Computed values

Q: What does r2SCAN give for Sc4InN5 (space group I4/mmm, tetragonal)?
A: The volume is 11.7 Å³/atom.

Task: estimate the PBEsol result for InNbO3 (space group R3m, rhombohedral).
Answer: volume 13.4 Å³/atom

Q: What does SevenNet-l3i5 (machine-learned potential) give for face-centered cubic Pd?
A: The volume is 15.5 Å³/atom.
In experiments on Pd (Fm-3m), the volume is 14.75 Å³/atom (diffraction).

Task: estimate the PBE result for Cu3Au-type Cu3Pt.
Answer: volume 13.0 Å³/atom

Task: estimate the revTPSS result for Li4Mg8GaAg3 (space group Pm-3m, cubic).
Answer: volume 18.1 Å³/atom

Task: estimate the PBE result for ScTaGa2As2 (space group F222, orthorhombic).
Answer: volume 17.3 Å³/atom

Q: What does RPBE give for alpha-cristobalite SiO2 (space group P4_12_12, tetragonal)?
A: The volume is 14.2 Å³/atom.
Experimentally, it has a volume of 14.27 Å³/atom (diffraction).

Q: What does PBE+D3(BJ) give for SnPtS4 (space group P2/m, monoclinic)?
A: The volume is 20.0 Å³/atom.

Task: estimate the r2SCAN result for CdZnSeTe (space group R3m, rhombohedral).
Answer: volume 28.7 Å³/atom

Q: What does r2SCAN give for HfZr7C3N5 (space group Cm)?
A: The volume is 12.4 Å³/atom.

Task: estimate the PET-OMAD-S (machine-learned potential) result for InTe (space group I4/mcm, tetragonal).
Answer: volume 30.6 Å³/atom
When InTe (Fm-3m) is measured, the volume is 29.22 Å³/atom (diffraction).

Task: estimate the PBEsol result for Co2TaNb5S12 (space group P321).
Answer: volume 16.0 Å³/atom

Task: estimate the PBEsol result for Pt2ZnHgSi4 (space group P-3m1, trigonal).
Answer: volume 17.6 Å³/atom

Q: What does PET-OMAD-S (machine-learned potential) give for Cd3HgTe4 (space group P-43m, cubic)?
A: The volume is 34.4 Å³/atom.

Task: estimate the SevenNet-0 (machine-learned potential) result for Ag2Na2OTe (space group Cmm2, orthorhombic) (remark: doubtful: it relaxed to a cell whose proportions differ from the given one's by over 8%).
Answer: volume 28.3 Å³/atom

Task: estimate the PBE result for Ga3B2As4Sb (space group R3m, rhombohedral).
Answer: volume 20.8 Å³/atom